Compound & Space group & Theory & Result & expt. \\
\hline
Cu2Sb-type MnAlGe & - & DFT (r2SCAN) & cell volume per atom 15 Å^3/atom & volume 15.15 Å³/atom (diffraction) \\
CeGa₃Pd₂ (112̄0) surface & P6/mmm & DFT (r2SCAN) & work function Φ 4.0 eV & - \\